crystal & symmetry & case & method & remark & result & measured \\
\hline
Ca3SiO & Imma, #74 & carbon incorporated on the silicon sublattice, 1 in 6 & PBEsol0 & - & calculated widest band gap in the vicinity of the Fermi level 1.644 eV; calculated energy gap between occupied and unoccupied states 1.644 eV & undoped Ca3SiO (Imma): band gap = 0.87 eV (powder, diffuse reflectance) \\
Cu2In2SiS6 & Cc & neutral Cu vacancy (site 2 of 2), 44-atom cell & r²SCAN+rVV10 & - & total magnetic moment per cell 0.999 μB; maximum site-projected spin moment 0.191 μB & - \\
Ca4Ni3Bi8 & P-4m2, #115 & neutral calcium monovacancy (11-fold site), 30-atom cell & PBEsol & - & N(E) within ~0.4 eV of E_F 0.647 states/eV per atom & - \\
Sc10Ge3Te3 & P-62m, #189 & - & BLYP & - & N(E) within ~0.4 eV of E_F 0.839 states/eV per atom & - \\
Sc2HfZr5N8 & I4/mmm, #139 & - & rev-vdW-DF2 & - & N(E) within ~0.4 eV of E_F 0.305 states/eV per atom & - \\
CaIrO3-type MgSiO3 & - & - & r²SCAN+rVV10 & - & calculated widest band gap in the vicinity of the Fermi level 6.070 eV; calculated energy gap between occupied and unoccupied states 6.070 eV & MgSiO3 (enstatite, Pbca): band gap = 8.8 eV (300 K, normal-incidence specular reflectance) \\
Mn2Cl2BrI & Cm, #8 & neutral chlorine monovacancy (site 1 of 2), 24-atom cell, from the pure elements & vdW-DF-cx & doubtful: it includes the strain energy of another functional's geometry & ΔE_f 3.9 eV & - \\
MgY4AuZn2 & R-3m & Mn substituting for Mg, 1 in 4 & HSEsol & - & N(E) within ~0.4 eV of E_F 0.557 states/eV per atom; spin polarization near E_F -0.11 %; total magnetic moment per cell 4.321 μB; maximum site-projected spin moment 4.672 μB & - \\
La2Pt4AlGe3 & P-4m2 & neutral Pt vacancy (site 2 of 3), 30-atom cell & r2SCAN & doubtful: the cell may not be fully relaxed & avg. 1NN radial relaxation around the defect (+ outward, − inward) -0.057 Å; maximum atomic displacement in the host lattice 0.072 Å & - \\
alpha-PbO2-type MnF2 & - & - & r²SCAN+rVV10 & - & maximum site-projected spin moment 4.405 μB & MnF2 (rutile, P42/mnm): ordered moment = 5 μB (for Mn) \\
RbKZn2P2 & P-3m1, #164 & - & MACE-MPA-0+D3(BJ) (machine-learned potential) & without LO-TO splitting & highest optical phonon frequency at Γ 298 cm⁻¹ & - \\
Ta5Fe & P4/mmm, #123 & - & r²SCAN+rVV10 & - & mean atomic volume 17 Å3/atom & - \\
MnTe2S6 & C2/m, #12 & neutral antisite manganese on the tellurium sublattice, 27-atom cell & rVV10 & - & total magnetic moment per cell 12 μB; maximum site-projected spin moment 2.878 μB & - \\
(001)-oriented Ir5Rh4 surface & Immm, #71 & 5.7 Å film & rev-vdW-DF2 & - & calculated bandgap 0.0 eV & - \\
(010)-oriented In2AlAs2Sb surface & Cm, #8 & 4.3 Å film & r2SCAN & - & electron affinity χ 3.6 eV & - \\
Zr4AlN3 & P63/mmc & - & PBEsol & - & N(E) within ~0.4 eV of E_F 0.263 states/eV per atom & - \\